Simulation summary

When AgMg4V3O12 (I-42d) (temperature: 300) is calculated with Boltzmann equation in the hybrid HSE06, the average lattice thermal conductivity at 300 K from the Boltzmann transport equation (HSE06) is 2.66 W m-1 K-1, the κ_L along the lowest-κ direction at 300 K (HSE06, BTE) is 2.10 W m-1 K-1, the κ_L,max/κ_L,min at 300 K (HSE06, BTE) is 1.40, the HSE06 average phonon linewidth-to-frequency ratio at 300 K is 2.7 % and the wave-like tunneling fraction of κ_L at 300 K from the Boltzmann transport equation with HSE06 is 30.40 %. When ordered In0.2Al0.8N (Cmc21) (temperature: 300, grain: 20) is calculated with Boltzmann equation in the hybrid HSE06, the average lattice thermal conductivity at 300 K from the Boltzmann transport equation (HSE06) is 71.46 W m-1 K-1, the κ_L along the lowest-κ direction at 300 K (HSE06, BTE) is 34.35 W m-1 K-1, the κ_L,max/κ_L,min at 300 K (HSE06, BTE) is 3.06, the HSE06-BTE average phonon linewidth normalized by frequency at 300 K is 0.30 %, the wave-like tunneling fraction of κ_L at 300 K from the Boltzmann transport equation with HSE06 is 0.00 % and the HSE06 mean lattice thermal conductivity κ_lat at 300 K including boundary scattering in 20 nm grains is 13.0 W m-1 K-1. We ran Boltzmann equation in the hybrid HSE06 on Rh3CoO6 (R3) (temperature: 300) and found that its average lattice thermal conductivity at 300 K from the Boltzmann transport equation (HSE06) is 64.73 W m-1 K-1, its κ_L along the lowest-κ direction at 300 K (HSE06, BTE) is 63.28 W m-1 K-1, its κ_L,max/κ_L,min at 300 K (HSE06, BTE) is 1.07, its HSE06-BTE average phonon linewidth normalized by frequency at 300 K is 0.40 % and its wave-like tunneling fraction of κ_L at 300 K from the Boltzmann transport equation with HSE06 is 0.00 %. We ran Boltzmann equation in the hybrid HSE06 on lanthanum dititanate (La2Ti2O7) (P21) (temperature: 300) and found that its average lattice thermal conductivity at 300 K from the Boltzmann transport equation (HSE06) is 1.82 W m-1 K-1, its κ_L along the lowest-κ direction at 300 K (HSE06, BTE) is 1.04 W m-1 K-1, its κ_L,max/κ_L,min at 300 K (HSE06, BTE) is 2.22, its HSE06-BTE average phonon linewidth normalized by frequency at 300 K is 3.64 % and its wave-like tunneling fraction of κ_L at 300 K from the Boltzmann transport equation with HSE06 is 47.13 %. When Al2GeO5 (C2/c) (temperature: 300) is calculated with Boltzmann equation in the hybrid HSE06, the average lattice thermal conductivity at 300 K from the Boltzmann transport equation (HSE06) is 15.76 W m-1 K-1, the lowest principal lattice thermal conductivity κ_lat at T = 300 K with the HSE06 hybrid functional is 14.9 W m-1 K-1, the κ_L,max/κ_L,min at 300 K (HSE06, BTE) is 1.17, the HSE06-BTE average phonon linewidth normalized by frequency at 300 K is 1.11 % and the wave-like tunneling fraction of κ_L at 300 K from the Boltzmann transport equation with HSE06 is 3.74 %. We ran Boltzmann equation in the hybrid HSE06 on VPtO4 (I41md) (temperature: 300) (remark: without scattering by spins) and found that its average lattice thermal conductivity at 300 K from the Boltzmann transport equation (HSE06) is 21.77 W m-1 K-1, its κ_L along the lowest-κ direction at 300 K (HSE06, BTE) is 18.67 W m-1 K-1 and its κ_L,max/κ_L,min at 300 K (HSE06, BTE) is 1.50. We ran Boltzmann equation in the hybrid HSE06+D3 on BS (C2/m) (temperature: 300) and found that its average lattice thermal conductivity at 300 K from the Boltzmann transport equation (HSE06) is 132.42 W m-1 K-1, its κ_L along the lowest-κ direction at 300 K (HSE06, BTE) is 7.85 W m-1 K-1, its κ_L,max/κ_L,min at 300 K (HSE06, BTE) is 33.48, its HSE06-BTE average phonon linewidth normalized by frequency at 300 K is 0.26 % and its wave-like tunneling fraction of κ_L at 300 K from the Boltzmann transport equation with HSE06 is 0.08 %. When manganous chloride (MnCl2) (Fd-3m) (temperature: 300) is calculated with Boltzmann equation in the hybrid HSE06 (remark: without scattering by spins), the average lattice thermal conductivity at 300 K from the Boltzmann transport equation (HSE06) is 2.19 W m-1 K-1, the κ_L along the lowest-κ direction at 300 K (HSE06, BTE) is 2.19 W m-1 K-1 and the κ_L,max/κ_L,min at 300 K (HSE06, BTE) is 1.00. When Ir2SnBaO6 (P63/m) (temperature: 300) is calculated with Boltzmann equation in the hybrid HSE06, the average lattice thermal conductivity at 300 K from the Boltzmann transport equation (HSE06) is 17.65 W m-1 K-1, the lowest principal lattice thermal conductivity κ_lat at T = 300 K with the HSE06 hybrid functional is 5.22 W m-1 K-1, the HSE06 anisotropy ratio (max/min) of the lattice thermal conductivity at 300 K is 4.6, the HSE06 average phonon linewidth-to-frequency ratio at 300 K is 0.7 % and the wave-like tunneling fraction of κ_L at 300 K from the Boltzmann transport equation with HSE06 is 2.13 %. When BeGe4O9 (P21/m) (temperature: 300) is calculated with Boltzmann equation in the hybrid HSE06, the average lattice thermal conductivity at 300 K from the Boltzmann transport equation (HSE06) is 26.50 W m-1 K-1, the lowest principal lattice thermal conductivity κ_lat at T = 300 K with the HSE06 hybrid functional is 14.7 W m-1 K-1, the κ_L,max/κ_L,min at 300 K (HSE06, BTE) is 2.86, the HSE06-BTE average phonon linewidth normalized by frequency at 300 K is 0.88 % and the wave-like tunneling fraction of κ_L at 300 K from the Boltzmann transport equation with HSE06 is 2.36 %. When ZnBe2O3 (Imm2) (temperature: 300) is calculated with Boltzmann equation in the hybrid HSE06, the average lattice thermal conductivity at 300 K from the Boltzmann transport equation (HSE06) is 42.29 W m-1 K-1, the κ_L along the lowest-κ direction at 300 K (HSE06, BTE) is 36.50 W m-1 K-1, the κ_L,max/κ_L,min at 300 K (HSE06, BTE) is 1.47, the HSE06-BTE average phonon linewidth normalized by frequency at 300 K is 0.72 % and the wave-like tunneling fraction of κ_L at 300 K from the Boltzmann transport equation with HSE06 is 0.62 %. When brannerite-type magnesium metavanadate (temperature: 300) is calculated with Boltzmann equation in the hybrid HSE06 (remark: relaxed again to an a axis 7% longer than its try's), the average lattice thermal conductivity at 300 K from the Boltzmann transport equation (HSE06) is 2.62 W m-1 K-1, the lowest principal lattice thermal conductivity κ_lat at T = 300 K with the HSE06 hybrid functional is 1.50 W m-1 K-1, the HSE06 anisotropy ratio (max/min) of the lattice thermal conductivity at 300 K is 2.5, the HSE06 average phonon linewidth-to-frequency ratio at 300 K is 6.8 % and the wave-like tunneling fraction of κ_L at 300 K from the Boltzmann transport equation with HSE06 is 19.76 %. We ran Boltzmann equation in the hybrid HSE06 on MgTe2 (Pnnm) (temperature: 300) and found that its average lattice thermal conductivity at 300 K from the Boltzmann transport equation (HSE06) is 3.72 W m-1 K-1, its κ_L along the lowest-κ direction at 300 K (HSE06, BTE) is 2.91 W m-1 K-1, its κ_L,max/κ_L,min at 300 K (HSE06, BTE) is 1.73, its HSE06-BTE average phonon linewidth normalized by frequency at 300 K is 2.27 % and its wave-like tunneling fraction of κ_L at 300 K from the Boltzmann transport equation with HSE06 is 2.08 %. We ran Boltzmann equation in the hybrid HSE06 on Ga3Co3O8 (R-3m) (temperature: 300) (remark: without scattering by spins) and found that its average lattice thermal conductivity at 300 K from the Boltzmann transport equation (HSE06) is 29.13 W m-1 K-1, its lowest principal lattice thermal conductivity κ_lat at T = 300 K with the HSE06 hybrid functional is 28.6 W m-1 K-1 and its κ_L,max/κ_L,min at 300 K (HSE06, BTE) is 1.06. When FeB2P3O12 (C2) (temperature: 300) is calculated with Boltzmann equation in the hybrid HSE06 (remark: without scattering by spins), the average lattice thermal conductivity at 300 K from the Boltzmann transport equation (HSE06) is 4.60 W m-1 K-1, the lowest principal lattice thermal conductivity κ_lat at T = 300 K with the HSE06 hybrid functional is 4.20 W m-1 K-1 and the κ_L,max/κ_L,min at 300 K (HSE06, BTE) is 1.15. We ran Boltzmann equation in the hybrid HSE06 on ZnAl2GeN4 (I-42m) (temperature: 300) and found that its average lattice thermal conductivity at 300 K from the Boltzmann transport equation (HSE06) is 80.38 W m-1 K-1, its κ_L along the lowest-κ direction at 300 K (HSE06, BTE) is 76.32 W m-1 K-1, its κ_L,max/κ_L,min at 300 K (HSE06, BTE) is 1.08, its HSE06-BTE average phonon linewidth normalized by frequency at 300 K is 0.42 % and its wave-like tunneling fraction of κ_L at 300 K from the Boltzmann transport equation with HSE06 is 0.22 %. We ran Boltzmann equation in the hybrid HSE06+D3 on ordered ReSe0.5S1.5 (P-1) (temperature: 300) and found that its average lattice thermal conductivity at 300 K from the Boltzmann transport equation (HSE06) is 38.29 W m-1 K-1, its κ_L along the lowest-κ direction at 300 K (HSE06, BTE) is 2.56 W m-1 K-1, its κ_L,max/κ_L,min at 300 K (HSE06, BTE) is 24.77, its HSE06-BTE average phonon linewidth normalized by frequency at 300 K is 0.24 % and its wave-like tunneling fraction of κ_L at 300 K from the Boltzmann transport equation with HSE06 is 0.43 %. When Be4PoTe3 (P-43m) (temperature: 300) is calculated with Boltzmann equation in the hybrid HSE06, the average lattice thermal conductivity at 300 K from the Boltzmann transport equation (HSE06) is 44.49 W m-1 K-1, the κ_L along the lowest-κ direction at 300 K (HSE06, BTE) is 44.49 W m-1 K-1, the κ_L,max/κ_L,min at 300 K (HSE06, BTE) is 1.00, the HSE06-BTE average phonon linewidth normalized by frequency at 300 K is 0.26 % and the wave-like tunneling fraction of κ_L at 300 K from the Boltzmann transport equation with HSE06 is 0.45 %. When Mo2BiLu3O12 (P2/c) (temperature: 300) is calculated with Boltzmann equation in the hybrid HSE06, the average lattice thermal conductivity at 300 K from the Boltzmann transport equation (HSE06) is 2.50 W m-1 K-1, the κ_L along the lowest-κ direction at 300 K (HSE06, BTE) is 2.26 W m-1 K-1, the κ_L,max/κ_L,min at 300 K (HSE06, BTE) is 1.17, the HSE06-BTE average phonon linewidth normalized by frequency at 300 K is 3.68 % and the wave-like tunneling fraction of κ_L at 300 K from the Boltzmann transport equation with HSE06 is 24.20 %. When thortveitite-type YPS (temperature: 300) is calculated with Boltzmann equation in the hybrid HSE06, the average lattice thermal conductivity at 300 K from the Boltzmann transport equation (HSE06) is 9.50 W m-1 K-1, the lowest principal lattice thermal conductivity κ_lat at T = 300 K with the HSE06 hybrid functional is 7.24 W m-1 K-1, the HSE06 anisotropy ratio (max/min) of the lattice thermal conductivity at 300 K is 1.6, the HSE06 average phonon linewidth-to-frequency ratio at 300 K is 1.6 % and the wave-like tunneling fraction of κ_L at 300 K from the Boltzmann transport equation with HSE06 is 2.97 %. Experiment gives it a thermal conductivity of 6.3 W/(m K) (polycrystal, 295 K, steady-state thermoreflectance). We ran Boltzmann equation in the hybrid HSE06 on vanadium(II) oxide (VO) (Pmmn) (temperature: 300) (remark: without scattering by spins) and found that its average lattice thermal conductivity at 300 K from the Boltzmann transport equation (HSE06) is 54.99 W m-1 K-1, its κ_L along the lowest-κ direction at 300 K (HSE06, BTE) is 46.56 W m-1 K-1 and its κ_L,max/κ_L,min at 300 K (HSE06, BTE) is 1.40. We ran Boltzmann equation in the hybrid HSE06 on YLu3O6 (R3) (temperature: 300) and found that its average lattice thermal conductivity at 300 K from the Boltzmann transport equation (HSE06) is 11.02 W m-1 K-1, its κ_L along the lowest-κ direction at 300 K (HSE06, BTE) is 10.58 W m-1 K-1, its κ_L,max/κ_L,min at 300 K (HSE06, BTE) is 1.06, its HSE06-BTE average phonon linewidth normalized by frequency at 300 K is 1.80 % and its wave-like tunneling fraction of κ_L at 300 K from the Boltzmann transport equation with HSE06 is 2.00 %. We ran Boltzmann equation in the hybrid HSE06 on ScTlTe2 (R-3m) (temperature: 300) and found that its average lattice thermal conductivity at 300 K from the Boltzmann transport equation (HSE06) is 0.95 W m-1 K-1, its κ_L along the lowest-κ direction at 300 K (HSE06, BTE) is 0.70 W m-1 K-1, its κ_L,max/κ_L,min at 300 K (HSE06, BTE) is 1.52, its HSE06-BTE average phonon linewidth normalized by frequency at 300 K is 4.85 % and its wave-like tunneling fraction of κ_L at 300 K from the Boltzmann transport equation with HSE06 is 8.30 %. We ran Boltzmann equation in the hybrid HSE06 on CsNiO2 (C2/m) (temperature: 300) (remark: without scattering by spins) and found that its average lattice thermal conductivity at 300 K from the Boltzmann transport equation (HSE06) is 3.65 W m-1 K-1, its κ_L along the lowest-κ direction at 300 K (HSE06, BTE) is 0.70 W m-1 K-1 and its κ_L,max/κ_L,min at 300 K (HSE06, BTE) is 13.59. When Ga2ZnGeN4 (I-42m) (temperature: 300, grain: 20) is calculated with Boltzmann equation in the hybrid HSE06, the average lattice thermal conductivity at 300 K from the Boltzmann transport equation (HSE06) is 90.04 W m-1 K-1, the κ_L along the lowest-κ direction at 300 K (HSE06, BTE) is 88.69 W m-1 K-1, the κ_L,max/κ_L,min at 300 K (HSE06, BTE) is 1.05, the HSE06-BTE average phonon linewidth normalized by frequency at 300 K is 0.39 %, the wave-like tunneling fraction of κ_L at 300 K from the Boltzmann transport equation with HSE06 is 0.20 % and the HSE06 mean lattice thermal conductivity κ_lat at 300 K including boundary scattering in 20 nm grains is 11.5 W m-1 K-1. When chromous fluoride (CrF2) (Pbca) (temperature: 300) is calculated with Boltzmann equation in the hybrid HSE06 (remark: without scattering by spins), the average lattice thermal conductivity at 300 K from the Boltzmann transport equation (HSE06) is 5.56 W m-1 K-1, the lowest principal lattice thermal conductivity κ_lat at T = 300 K with the HSE06 hybrid functional is 1.53 W m-1 K-1 and the HSE06 anisotropy ratio (max/min) of the lattice thermal conductivity at 300 K is 5.8. When Al4GeO8 (P-4m2) (temperature: 300) is calculated with Boltzmann equation in the hybrid HSE06, the average lattice thermal conductivity at 300 K from the Boltzmann transport equation (HSE06) is 33.30 W m-1 K-1, the κ_L along the lowest-κ direction at 300 K (HSE06, BTE) is 30.87 W m-1 K-1, the κ_L,max/κ_L,min at 300 K (HSE06, BTE) is 1.12, the HSE06-BTE average phonon linewidth normalized by frequency at 300 K is 0.65 % and the wave-like tunneling fraction of κ_L at 300 K from the Boltzmann transport equation with HSE06 is 1.01 %. When barium metasilicate (BaSiO3) (C2/c) (temperature: 300) is calculated with Boltzmann equation in the hybrid HSE06, the average lattice thermal conductivity at 300 K from the Boltzmann transport equation (HSE06) is 2.21 W m-1 K-1, the κ_L along the lowest-κ direction at 300 K (HSE06, BTE) is 1.94 W m-1 K-1, the κ_L,max/κ_L,min at 300 K (HSE06, BTE) is 1.38, the HSE06 average phonon linewidth-to-frequency ratio at 300 K is 2.5 % and the wave-like tunneling fraction of κ_L at 300 K from the Boltzmann transport equation with HSE06 is 10.45 %. We ran Boltzmann equation in the hybrid HSE06 on AgMgP (F-43m) (temperature: 300) and found that its average lattice thermal conductivity at 300 K from the Boltzmann transport equation (HSE06) is 3.10 W m-1 K-1, its κ_L along the lowest-κ direction at 300 K (HSE06, BTE) is 3.10 W m-1 K-1, its κ_L,max/κ_L,min at 300 K (HSE06, BTE) is 1.00, its HSE06 average phonon linewidth-to-frequency ratio at 300 K is 3.8 % and its wave-like tunneling fraction of κ_L at 300 K from the Boltzmann transport equation with HSE06 is 4.08 %. When GeW2O6 (P42/mnm) (temperature: 300) is calculated with Boltzmann equation in the hybrid HSE06, the average lattice thermal conductivity at 300 K from the Boltzmann transport equation (HSE06) is 21.05 W m-1 K-1, the κ_L along the lowest-κ direction at 300 K (HSE06, BTE) is 19.70 W m-1 K-1, the κ_L,max/κ_L,min at 300 K (HSE06, BTE) is 1.21, the HSE06-BTE average phonon linewidth normalized by frequency at 300 K is 1.05 % and the wave-like tunneling fraction of κ_L at 300 K from the Boltzmann transport equation with HSE06 is 2.00 %. When CoNiAgO4 (P2/m) (temperature: 300) is calculated with Boltzmann equation in the hybrid HSE06, the average lattice thermal conductivity at 300 K from the Boltzmann transport equation (HSE06) is 53.96 W m-1 K-1, the lowest principal lattice thermal conductivity κ_lat at T = 300 K with the HSE06 hybrid functional is 20.84 W m-1 K-1, the HSE06 anisotropy ratio (max/min) of the lattice thermal conductivity at 300 K is 3.6, the HSE06 average phonon linewidth-to-frequency ratio at 300 K is 1.4 % and the wave-like tunneling fraction of κ_L at 300 K from the Boltzmann transport equation with HSE06 is 0.00 %. We ran Boltzmann equation in the hybrid HSE06 on PtNiO3 (R-3) (temperature: 300) (remark: without scattering by spins) and found that its average lattice thermal conductivity at 300 K from the Boltzmann transport equation (HSE06) is 24.43 W m-1 K-1, its κ_L along the lowest-κ direction at 300 K (HSE06, BTE) is 16.29 W m-1 K-1 and its κ_L,max/κ_L,min at 300 K (HSE06, BTE) is 1.75.